Calculated properties

CrBiCs2S4 in R-3m by r2SCAN+rVV10 -> volume 26 Å3/atom
Al3Zr2C4 in P3m1 by r2SCAN -> volume 12 Å3/atom
BiLu2CsSe6 in Cm by HSE06+D3 -> volume 29 Å3/atom
Mg3CaBa2P4 in P42/mcm by r2SCAN+rVV10 -> volume 25 Å3/atom
SnSrLi2 in P63mc by HSE06 -> volume 27 Å3/atom
Bi3Pb3K4Se10 in C2/m by r2SCAN+rVV10 -> volume 30 Å3/atom
MoBeZn2N4 in I-4 by r2SCAN+rVV10 -> volume 11 Å3/atom
La2Sb in I4/mmm by r2SCAN -> volume 33 Å3/atom [experiment: volume 32.32 Å³/atom (diffraction)]